First-principles data

Calculations on HfZr$_2$NbN$_4$ [P2/m, no. 10] with r²SCAN yield a lattice constant a of 5.537 Å, a lattice constant b of 3.205 Å and a lattice constant c of 5.547 Å.
With r2SCAN+D3(BJ), we obtain for S substituting for Br in Zr2Br3Cl3 [P-62m] (1 in 9) a lattice constant a of 6.588 Å, a lattice constant c of 6.137 Å, a mean distance from the doped site to its 2 nearest neighbours of 2.433 Å and a change in volume per atom of -1.057 %.
With r²SCAN, we obtain for Y substituting for Sr in Sr2CaAl9 [R-3m] (1 in 8) a lattice constant a of 5.732 Å, a lattice constant c of 26.91 Å, a mean distance from the doped site to its 16 nearest neighbours of 3.381 Å and a change in volume per atom of -1.109 %.
With PBEsol, we obtain for tellurium-site iodine in Cr$_5$Te$_4$Se$_4$ [C2/m, no. 12] (1 of 8 replaced) a lattice constant a of 12.01 Å, a lattice constant b of 7.501 Å, a lattice constant c of 8.254 Å, a mean distance from the doped site to its 4 nearest neighbours of 2.785 Å and a change in volume per atom of 1.587 %.
With PBEsol, we obtain for UAsSb [P4/nmm, no. 129] a lattice constant a of 4.083 Å and a lattice constant c of 8.201 Å. As measured, it has a = 4.152, c = 8.463 Å (Cu2Sb type, X-ray diffraction).
With r²SCAN, we obtain for Ti$_2$CuH$_2$ [I4/mmm, no. 139] a lattice constant a of 3.134 Å, a lattice constant c of 10.16 Å, a density of 5.368 g/cm³, a mean distance to the nearest neighbour of 2.051 Å and a shortest distance between two atoms of 1.899 Å.
With r²SCAN, we obtain for RuSbP [Pmn21] a lattice constant a of 3.065 Å, a lattice constant b of 5.562 Å and a lattice constant c of 6.306 Å.
Calculations on MgCd4S2Te3 [R3m] with HSE06 yield a lattice constant a of 4.430 Å and a lattice constant c of 54.30 Å.
Calculations on BaSrSi [Pnma, no. 62] with r²SCAN yield a lattice constant a of 8.596 Å, a lattice constant b of 5.252 Å, a lattice constant c of 9.611 Å, a density of 3.873 g/cm³, a mean distance to the nearest neighbour of 3.284 Å and a mean distance from Sr to its 4 nearest neighbours of 3.244 Å.
With r²SCAN, we obtain for zirconium-site scandium in Hf$_3$Zr$_3$In [P6$_3$/m, no. 176] (1 of 12 replaced) a lattice constant a of 8.428 Å, a lattice constant c of 5.144 Å, a mean distance from the doped site to its 12 nearest neighbours of 3.193 Å and a change in volume per atom of 0.127 %.
With r²SCAN, we obtain for Si substituting for N (site 2 of 5) in In3Ga2N5 [Cm] (1 in 15) a lattice constant a of 5.925 Å, a lattice constant b of 3.422 Å, a lattice constant c of 14.46 Å, a mean distance from the doped site to its 4 nearest neighbours of 2.452 Å and a change in volume per atom of 4.182 %.
Calculations on oxygen-site nitrogen in La$_5$Si$_3$O [P6$_3$/mcm, no. 193] (1 of 4 replaced) with r²SCAN yield a lattice constant a of 8.946 Å, a lattice constant c of 6.756 Å, a mean distance from the doped site to its 6 nearest neighbours of 2.614 Å and a change in volume per atom of 0.463 %.
With r²SCAN, we obtain for Hf substituting for Nb in VNb2TaC4 [P4/mmm] (1 in 8) a lattice constant a of 4.423 Å, a lattice constant c of 4.423 Å, a mean distance from the doped site to its 6 nearest neighbours of 2.230 Å and a change in volume per atom of 0.713 %.
Calculations on ordered Ba$_{0.75}$Sr$_{0.25}$Mg [P4/mmm, no. 123] with r²SCAN yield a lattice constant a of 4.343 Å and a lattice constant c of 17.23 Å.
Calculations on manganese-site cadmium in Cu3Au-type Mn$_3$Ge (1 of 24 replaced) with r²SCAN yield a lattice constant a of 3.802 Å, a mean distance from the doped site to its 12 nearest neighbours of 2.765 Å and a change in volume per atom of 1.353 %.
Calculations on Sb substituting for Bi in Cu2BiInSe4 [I-42m] (1 in 4) with r²SCAN yield a lattice constant a of 5.985 Å, a lattice constant c of 11.66 Å, a mean distance from the doped site to its 4 nearest neighbours of 2.800 Å and a change in volume per atom of -0.339 %.
Calculations on a substitutional Ge impurity at the C site in MnCO3 (manganese carbonate) [P2/c, No. 13] (1 in 6) with r²SCAN (remark: not the ground state) yield a lattice constant a of 3.956 Å, a lattice constant b of 4.869 Å, a lattice constant c of 6.040 Å, a mean distance from the doped site to its 3 nearest neighbours of 1.715 Å and a change in volume per atom of 4.178 %.
With PBEsol, we obtain for manganese-site nickel (next to 1 Co, 8 Fe and 5 Mn) in MnFeCoPt [P4mm, no. 99] (8.33% Ni substitution) a lattice constant a of 2.732 Å, a lattice constant c of 19.51 Å, a mean distance from the doped site to its 14 nearest neighbours of 2.575 Å and a change in volume per atom of 0.141 %.
With r²SCAN, we obtain for vanadium-site germanium in TaVO$_5$ [P4/nmm, no. 129] (1 of 4 replaced) a lattice constant a of 6.811 Å, a lattice constant c of 3.979 Å, a mean distance from the doped site to its 4 nearest neighbours of 1.740 Å and a change in volume per atom of -0.204 %.
With r²SCAN, we obtain for silicon-site germanium in Fe$_6$AlSi [P4/mmm, no. 123] (1 of 4 replaced) a lattice constant a of 3.621 Å, a lattice constant c of 7.252 Å, a mean distance from the doped site to its 12 nearest neighbours of 2.565 Å and a change in volume per atom of 0.760 %.
Calculations on Mg2GeSi2O8 [C2/m] with HSE06 yield a lattice constant a of 12.23 Å, a lattice constant b of 2.939 Å and a lattice constant c of 9.356 Å.
With r²SCAN, we obtain for PdSe [P4$_2$/mmc, no. 131] a lattice constant a of 3.674 Å, a lattice constant c of 6.481 Å, a density of 7.037 g/cm³, a mean distance to the nearest neighbour of 2.450 Å and a shortest distance between two atoms of 2.450 Å. Experiment gives PdSe (P42/m) a density of 7.8 g/cm³.
With PBEsol, we obtain for tellurium-site antimony (site 4 of 4) in Ge$_7$S$_2$SeTe$_4$ [Cm, no. 8] (1 of 12 replaced) (remark: doubtful: the cells may differ in a second way, such as a distortion that only some of them made, so their differences needn't come from the stated change) a lattice constant a of 6.917 Å, a lattice constant b of 4.012 Å, a lattice constant c of 23.63 Å and a change in volume per atom of -1.294 %.
Calculations on scandium-site yttrium in zircon ScVO$_4$ (1 of 6 replaced) with r²SCAN yield a lattice constant a of 6.846 Å, a lattice constant c of 6.138 Å, a mean distance from the doped site to its 8 nearest neighbours of 2.322 Å and a change in volume per atom of 2.276 %.
Calculations on Au substituting for Pt in Ba2PtZn2 [C2/m] (1 in 6) with r²SCAN yield a lattice constant a of 12.11 Å, a lattice constant b of 4.411 Å, a lattice constant c of 12.29 Å, a mean distance from the doped site to its 3 nearest neighbours of 2.675 Å and a change in volume per atom of 0.557 %.
With r²SCAN, we obtain for FeCoPt$_2$ [Cmmm, no. 65] a lattice constant a of 5.423 Å, a lattice constant b of 7.440 Å and a lattice constant c of 2.709 Å.
With r2SCAN+D3(BJ), we obtain for selenium-site iodine in WMoS$_3$Se [P-3m1, no. 164] (1 of 6 replaced) a lattice constant a of 3.204 Å, a lattice constant c of 25.37 Å, a mean distance from the doped site to its 3 nearest neighbours of 2.806 Å and a change in volume per atom of 1.405 %.
Calculations on Sn substituting for Ga in In2Ga2P3As [Fmm2] (1 in 8) with r²SCAN yield a lattice constant a of 8.138 Å, a lattice constant b of 8.189 Å, a lattice constant c of 11.56 Å, a mean distance from the doped site to its 4 nearest neighbours of 2.602 Å and a change in volume per atom of 2.408 %.
Calculations on titanium-site manganese (site 1 of 2) in Ta$_3$NbTi$_2$C$_6$ [P3m1, no. 156] (1 of 8 replaced) with PBEsol yield a lattice constant a of 3.108 Å, a lattice constant c of 15.16 Å, a mean distance from the doped site to its 6 nearest neighbours of 2.137 Å and a change in volume per atom of -0.577 %.
With r²SCAN, we obtain for Ca$_3$SiO [Imma, no. 74] a lattice constant a of 6.636 Å, a lattice constant b of 9.387 Å and a lattice constant c of 6.658 Å. Measurements on Ca3SiO (Imma) find a = 6.67, b = 9.43, c = 6.67 Å (powder X-ray diffraction, on the paper's own axes).
Calculations on carbon-site germanium in Cr$_2$GaC MAX phase (1 of 8 replaced) with r²SCAN yield a lattice constant a of 2.985 Å and a lattice constant c of 12.57 Å.
With r²SCAN, we obtain for Cd substituting for Zr (15-fold site) in Mn5Si3-type Zr5Si3 [P63/mcm] (1 in 20) a lattice constant a of 7.979 Å, a lattice constant c of 5.602 Å, a mean distance from the doped site to its 15 nearest neighbours of 3.273 Å and a change in volume per atom of -0.006 %.